How well do first-principles methods describe YHg3 (P63/mmc)?

### Lattice constant c
| source | value | notes |
|---|---|---|
| DFT-r2SCAN | 4.922 Å | calculated |
| experiment | 4.873 Å | Mg3Cd type, hexagonal, powder X-ray diffraction |
| experiment | 4.86 Å | Ni3Sn type |
| experiment | 4.87 Å | diffraction |

### Superconducting temperature
| source | value | notes |
|---|---|---|
| PBEsol + SOC, by Allen and Dynes formula | 1.4 K | calculated |
| r²SCAN, by Allen and Dynes formula | 1.2 K | calculated |
| PBEsol + SOC | 1.2 K | calculated |
| PBEsol + SOC, by McMillan's formula | 1.4 K | calculated |
| r²SCAN, by McMillan's formula | 1.2 K | calculated |
| DFT-r2SCAN | 1.1 K | calculated |
| experiment | 1 K | give or take 0.1, from the specific heat, on single crystals |